First-principles data

Calculations on NiPdIn4 [P4/mmm] with rev-vdW-DF2 (remark: doubtful: it includes the strain energy of another functional's geometry) yield a formation energy per atom of -0.25 eV/atom.
Calculations on BeMg4Se3Te2 [Imm2] with r²SCAN (remark: doubtful) yield a hole eff. mass (directional harmonic avg.) of 0.805 m₀.
With GGA-PBEsol, we obtain for Zr3Ti3Ge2As [P-62m] (+1% biaxial strain in the (0001) plane) a lowest Γ-point phonon frequency excluding acoustic modes (imaginary reported as negative) of 136.5 cm-1.
Calculations on Ag2TlBiCl6 [R3] (+3% biaxial strain in (0001), no Poisson relaxation) with DD-PBE0 yield a computed electronic band gap of 4.98 eV.
With r²SCAN, we obtain for TaNbAu2 [P4/mmm] (lattice parameters set to TaNbPd2 values) an average nearest-neighbour interatomic distance of 2.799 Å and an average nearest-neighbor distance at the 12-coordinate Au site of 2.834 Å.
With HISS, we obtain for Y2ZnIn [P4/mmm] (+2.4% uniaxial strain parallel to [001]) a lowest Γ-point phonon frequency excluding acoustic modes (imaginary reported as negative) of 104.5 cm-1.
Calculations on Mo2CrMn3 [R-3m] (-0.5% (0001) biaxial strain) with GGA-PBEsol yield a cell volume per atom of 12.1 Å^3/atom.
Calculations on Mg2ZnAs2 [P3m1] (-2.25% biaxial strain in (0001), no Poisson relaxation) with GGA-PBEsol yield an elastic strain energy of 11.15 meV atom⁻¹ and a ⟨σ∥⟩ (tension positive) of -4.126 GPa.
With GGA-PBEsol, we obtain for wurtzite cadmium selenide (-1% (10-10) biaxial strain) a lowest Γ-point phonon frequency excluding acoustic modes (imaginary reported as negative) of 27.47 cm-1, a direction-averaged lattice contribution to the thermal conductivity at 300 K of 6.800 W/(m·K), an in-plane (⊥ c) lattice thermal conductivity at 300 K of 6.574 W/(m·K), a c-axis lattice thermal conductivity at 300 K of 7.253 W/(m·K) and an average lattice thermal conductivity of the isotopically pure crystal at 300 K of 6.985 W/(m·K). In experiments on CdSe (hexagonal, P63mc), the thermal conductivity is 6.9 W/(m K) (single crystal, along c, undoped). In experiments on unstrained CdSe (P63mc), the thermal conductivity is 7.498 W/(m K) (295 K, photopyroelectric diffusivity and effusivity). In experiments on unstrained CdSe (hexagonal, point group 6mm, P63mc), the thermal conductivity is 6.2 W/(m K) (single crystal, in the basal plane, 293 K).
With SevenNet-l3i5 (machine-learned potential), we obtain for Ti2CoSi [F-43m] a G_Hill of 21.11 GPa, an E_Hill of 60.30 GPa, a C11 of 149.5 GPa, a C12 of 135.4 GPa, a C44 of 42.17 GPa and a Poisson's ratio (Voigt–Reuss–Hill average) of 0.428.
With r2SCAN+rVV10, we obtain for GeSnS3Te [P3m1] (-0.5% biaxial strain in the (0001) plane) a DOS within ~0.2 eV of EF of 0.277 states/eV per atom.
With AM05, we obtain for Mo3W3Pt2 [R32] a formation energy per atom of -0.07 eV/atom.
Calculations on HfZrGe2O8 [Cm] (10 GPa) with r²SCAN yield an a-axis lattice constant of 10.54 Å, a b lattice parameter of 3.775 Å, a c of 7.529 Å, a D_calc of 6.447 g/cm3, an average nearest-neighbour interatomic distance of 1.881 Å and a distance from oxygen to the closest atom in its first coordination shell of 1.830 Å.
With TM, we obtain for LaNi4Cu [F-43m] a formation energy per atom of -0.11 eV/atom. Experiment gives LaNi4Cu (P6/mmm) a formation enthalpy of -34.2 kcal/mol (298 K, aluminum solution calorimetry).
Calculations on ScBi2SbS6 [P1] (+2.4% uniaxial strain along [001], other dimensions held) with GGA-PBEsol (remark: without LO-TO splitting) yield a highest-frequency Γ mode without LO–TO splitting of 326 cm-1.
Calculations on BaAl2PbO6 [R-3] with HSE yield a formation energy per atom of -2.35 eV/atom.
With HSE, we obtain for Nb2CrFe [Fm-3m] a formation energy per atom of 0.39 eV/atom.
With GFN1-xTB (tight binding), we obtain for Pd8Zn [I4/mmm] a G_Hill of 18.04 GPa, an E_Hill of 51.56 GPa, a C11 of 150.1 GPa, a C12 of 99.12 GPa, a C13 of 114.5 GPa and a C33 of 133.1 GPa.
Calculations on MgCd2Be2Te5 [I-4m2] (sheared by +3.38% between the [001] and [110] axes) with r2SCAN+D3(BJ) yield a mean clamped-ion dielectric constant of 6.731 and an isotropically averaged refractive index n(λ → ∞) of 2.594.
Calculations on MoRu4Co [R3] with BEEF-vdW yield a cell volume per atom of 13.7 Å^3/atom.
Calculations on CsKRb2Mg4Sb4 [I4mm] with GGA-PBEsol yield a conduction-band effective mass of 0.28 m₀.
Calculations on Na2Li2ZrO4 [C2/m] with GGA-PBEsol yield a formation energy per atom of -2.34 eV/atom.
Calculations on KTlPb2Cl6 [R3] (+2% (10-10) biaxial strain) with r²SCAN (remark: without LO-TO splitting) yield a highest-frequency Γ mode without LO–TO splitting of 233 cm-1.
With HSE, we obtain for Sc2WC2 [C2/c] a DOS within ~0.2 eV of EF of 0.319 states/eV per atom.